First-principles data

| formula | symmetry | system | theory | result | measured |
|---|---|---|---|---|---|
| GeSi₂ | No. 156 | - | DFT-LDA | lattice parameter along the a axis 3.871 angstrom; unit cell dimension c 18.95 angstrom; density 3.478 g/cm3; average nearest-neighbour interatomic distance 2.358 angstrom | - |
| CuPt-ordered In2PAs | R3m | - | DFT (r2SCAN) | lattice parameter along the a axis 4.246 angstrom; unit cell dimension c 20.82 angstrom; density 5.143 g/cm3; average nearest-neighbour interatomic distance 2.580 angstrom | - |
| scandium aluminate | No. 140 | - | DFT (PBEsol) | lattice parameter along the a axis 5.108 angstrom; unit cell dimension c 7.160 angstrom; density 4.265 g/cm3; average nearest-neighbour interatomic distance 1.908 angstrom; smallest first-neighbour distance of aluminum 1.790 angstrom; first-shell Al bond distance (max.) 1.891 angstrom | ScAlO3 (perovskite, Pnma): density = 4.28 g/cm³ |
| MgGeN2 | P3m1 | - | DFT (r2SCAN) | lattice parameter along the a axis 3.209 angstrom; unit cell dimension c 5.353 angstrom; density 4.347 g/cm3; average nearest-neighbour interatomic distance 1.873 angstrom; smallest first-neighbour distance of magnesium 1.984 angstrom; first-shell Mg bond distance (max.) 2.147 angstrom | MgGeN2 (Pna21): density = 4.41 g/cm³ (X-ray density, X-ray powder diffraction) |
| Li₃ZnSn | No. 160 | - | DFT (PBE) | lattice parameter along the a axis 4.559 angstrom; unit cell dimension c 14.20 angstrom; density 3.993 g/cm3; average nearest-neighbour interatomic distance 2.758 angstrom; smallest first-neighbour distance of zinc 2.737 angstrom; first-shell Zn bond distance (max.) 3.301 angstrom | - |
| PdFe | Pm-3m | at 7.5 GPa | DFT (PBE) | lattice parameter along the a axis 3.009 angstrom; density 9.888 g/cm3; average nearest-neighbour interatomic distance 2.606 angstrom; average Pd-site bond length (8 nearest neighbors) 2.606 angstrom | - |
| GeSi₂C₃ | No. 156 | - | r2SCAN+rVV10 | lattice parameter along the a axis 2.805 angstrom; unit cell dimension c 10.23 angstrom; density 3.925 g/cm3; average nearest-neighbour interatomic distance 1.810 angstrom | - |
| ordered ZnTe₀.₅Se₀.₅ | No. 115 | - | DFT (PBE) | lattice parameter along the a axis 4.220 angstrom; unit cell dimension c 5.945 angstrom; density 5.292 g/cm3; average nearest-neighbour interatomic distance 2.552 angstrom; smallest first-neighbour distance of selenium 2.522 angstrom; first-shell Se bond distance (max.) 2.522 angstrom | - |
| Ag2CuIn | P-6m2 | at 4 GPa | DFT (r2SCAN) | lattice parameter along the a axis 2.957 angstrom; unit cell dimension c 17.72 angstrom; density 9.750 g/cm3; average nearest-neighbour interatomic distance 2.752 angstrom; average In-site bond length (12 nearest neighbors) 2.898 angstrom | - |
| Na2WO4 | Fd-3m | -4.5% uniaxial strain along [111] | DFT (PBEsol) | lattice parameter along the a axis 9.063 angstrom; density 5.256 g/cm3; average nearest-neighbour interatomic distance 1.942 angstrom; smallest first-neighbour distance of tungsten 1.784 angstrom; first-shell W bond distance (max.) 1.786 angstrom; average transverse strain 1.426 % | unstrained Na2WO4 (spinel, Fd-3m): a = 9.108 Å |
| RuCoNiSi₆ | No. 156 | - | DFT (PBEsol) | lattice parameter along the a axis 3.823 angstrom; unit cell dimension c 9.518 angstrom; density 5.336 g/cm3; average nearest-neighbour interatomic distance 2.315 angstrom | - |
| GaB3N2P2 | Cm | -1% biaxial strain in the (001) plane | PBE+D3(BJ) | lattice parameter along the a axis 11.92 angstrom; b 2.857 angstrom; unit cell dimension c 10.17 angstrom; density 3.691 g/cm3; average nearest-neighbour interatomic distance 1.670 angstrom; smallest first-neighbour distance of boron 1.412 angstrom | - |
| Pb₃LaTa₃O₁₂ | No. 160 | uniaxially strained by +2% along [0001] | DFT (PBEsol) | lattice parameter along the a axis 5.630 angstrom; unit cell dimension c 27.56 angstrom; density 9.845 g/cm3; average nearest-neighbour interatomic distance 2.067 angstrom; smallest first-neighbour distance of lead 2.436 angstrom; first-shell Pb bond distance (max.) 3.054 angstrom | - |
| potassium hexabromotellurate | No. 225 | external pressure of 2 GPa | DFT-LDA | lattice parameter along the a axis 10.11 angstrom; density 4.405 g/cm3; average nearest-neighbour interatomic distance 2.857 angstrom; average Te-site bond length (6 nearest neighbors) 2.651 angstrom | - |
| W₂MoO₉ | No. 164 | - | DFT (PBE) | lattice parameter along the a axis 5.416 angstrom; unit cell dimension c 6.631 angstrom; density 5.990 g/cm3; average nearest-neighbour interatomic distance 1.912 angstrom; smallest first-neighbour distance of tungsten 1.917 angstrom; first-shell W bond distance (max.) 1.918 angstrom | - |
| lead metagermanate | No. 8 | uniaxially strained by +2% along [100] | DFT-LDA | lattice parameter along the a axis 13.88 angstrom; b 2.957 angstrom; unit cell dimension c 7.230 angstrom; density 7.489 g/cm3; average nearest-neighbour interatomic distance 1.912 angstrom; smallest first-neighbour distance of oxygen 1.740 angstrom | unstrained PbGeO3 (phase not stated): density = 6.54 g/cm³ (single crystal) |
| SbVSe₄ | No. 187 | - | PBE+D3(BJ) | lattice parameter along the a axis 3.468 angstrom; unit cell dimension c 12.83 angstrom; density 6.073 g/cm3; average nearest-neighbour interatomic distance 2.652 angstrom; smallest first-neighbour distance of vanadium 2.533 angstrom; first-shell V bond distance (max.) 2.533 angstrom | - |
| BiRuO₃ | No. 161 | (0001)-plane biaxial strain: -3% | DFT (PBEsol) | lattice parameter along the a axis 5.562 angstrom; unit cell dimension c 13.02 angstrom; density 10.22 g/cm3; average nearest-neighbour interatomic distance 2.074 angstrom; smallest first-neighbour distance of ruthenium 2.013 angstrom; first-shell Ru bond distance (max.) 2.020 angstrom | - |
| ordered Mg₀.₅Cd₀.₅S | No. 156 | uniaxially strained by -0.5% along [11̄00] | DFT (PBE) | lattice parameter along the a axis 4.109 angstrom; unit cell dimension c 6.681 angstrom; density 3.401 g/cm3; average nearest-neighbour interatomic distance 2.492 angstrom; smallest first-neighbour distance of cadmium 2.547 angstrom; first-shell Cd bond distance (max.) 2.568 angstrom | - |
| Ti₂Rh₅Co₂Al₅ | No. 99 | - | DFT (PBEsol) | lattice parameter along the a axis 2.943 angstrom; unit cell dimension c 21.05 angstrom; density 7.857 g/cm3; average nearest-neighbour interatomic distance 2.543 angstrom | - |
| Ti3Al | P63/mmc | -0.75% biaxial strain in the (0001) plane | DFT (PBEsol) | lattice parameter along the a axis 5.640 angstrom; unit cell dimension c 4.623 angstrom; density 4.448 g/cm3; average nearest-neighbour interatomic distance 2.777 angstrom; smallest first-neighbour distance of titanium 2.766 angstrom; first-shell Ti bond distance (max.) 2.874 angstrom | unstrained Ti3Al (DO19, P63/mmc): a = 5.77, c = 4.64 Å; unstrained Ti3Al (P63/mmc): density = 4.2 g/cm³ |
| Co₅Pt₂Cu | No. 156 | (0001)-plane biaxial strain: +1% | DFT (PBEsol) | lattice parameter along the a axis 2.622 angstrom; unit cell dimension c 16.32 angstrom; density 12.79 g/cm3; average nearest-neighbour interatomic distance 2.497 angstrom; smallest first-neighbour distance of cobalt 2.396 angstrom; first-shell Co bond distance (max.) 2.633 angstrom | - |
| ZrSnHf₂Si₂O₁₂ | No. 5 | - | DFT-LDA | lattice parameter along the a axis 11.22 angstrom; b 12.64 angstrom; unit cell dimension c 5.904 angstrom; density 3.778 g/cm3; average nearest-neighbour interatomic distance 1.753 angstrom; β (conventional cell) 121.2 degrees | - |
| SnReS₄ | No. 187 | uniaxially strained by +3% along [11̄00] | PBE+D3(BJ) | lattice parameter along the a axis 3.477 angstrom; unit cell dimension c 11.62 angstrom; density 6.052 g/cm3; average nearest-neighbour interatomic distance 2.493 angstrom; smallest first-neighbour distance of tin 2.567 angstrom; first-shell Sn bond distance (max.) 2.587 angstrom | - |
| SnCdS₂ | No. 99 | - | rev-vdW-DF2 | lattice parameter along the a axis 5.030 angstrom; unit cell dimension c 3.856 angstrom; density 5.025 g/cm3; average nearest-neighbour interatomic distance 2.645 angstrom | - |
| Mn₂OSe | No. 166 | external pressure of 5 GPa | DFT (PBEsol) | lattice parameter along the a axis 3.256 angstrom; unit cell dimension c 16.59 angstrom; density 6.701 g/cm3; average nearest-neighbour interatomic distance 2.255 angstrom; smallest first-neighbour distance of oxygen 2.162 angstrom; first-shell O bond distance (max.) 2.162 angstrom | - |
| ordered Ba₀.₅Ca₀.₅TiO₃ | No. 123 | - | DFT (PBEsol) | lattice parameter along the a axis 3.918 angstrom; unit cell dimension c 7.817 angstrom; density 5.109 g/cm3; average nearest-neighbour interatomic distance 2.099 angstrom; smallest first-neighbour distance of calcium 2.691 angstrom; first-shell Ca bond distance (max.) 2.770 angstrom | - |
| chromium disilicide | No. 181 | uniaxially strained by +2.4% along [0001] | DFT (r2SCAN) | lattice parameter along the a axis 4.345 angstrom; unit cell dimension c 6.468 angstrom; density 5.096 g/cm3; average nearest-neighbour interatomic distance 2.493 angstrom; smallest first-neighbour distance of silicon 2.492 angstrom; first-shell Si bond distance (max.) 2.514 angstrom | unstrained CrSi2 (C40, P6222): a = 4.42, c = 6.35 Å; unstrained CrSi2 (hexagonal, P6222): density = 5 g/cm³ (theoretical density) |
| ordered Ta₀.₂₅Nb₀.₇₅P | No. 5 | uniaxially strained by -1.5% along [100] | DFT (PBEsol) | lattice parameter along the a axis 4.623 angstrom; b 11.38 angstrom; unit cell dimension c 4.690 angstrom; density 7.857 g/cm3; average nearest-neighbour interatomic distance 2.497 angstrom; smallest first-neighbour distance of tantalum 2.496 angstrom | - |
| LaTiNO₂ | No. 51 | - | DFT (PBE) | lattice parameter along the a axis 5.647 angstrom; b 3.861 angstrom; unit cell dimension c 5.714 angstrom; density 6.205 g/cm3; average nearest-neighbour interatomic distance 2.087 angstrom | - |
| Zn₂Cd₄SeTe₅ | No. 25 | (010)-plane biaxial strain: +2.4% | DFT (r2SCAN) | lattice parameter along the a axis 4.579 angstrom; b 4.390 angstrom; unit cell dimension c 19.56 angstrom; density 5.479 g/cm3; average nearest-neighbour interatomic distance 2.732 angstrom; smallest first-neighbour distance of cadmium 2.699 angstrom | - |
| Heusler Ni₂MnSn | No. 225 | - | DFT (PBEsol) | lattice parameter along the a axis 5.962 angstrom; density 9.121 g/cm3; average nearest-neighbour interatomic distance 2.582 angstrom | a = 6.05 Å (L2_1 Heusler, 300 K, powder XRD) |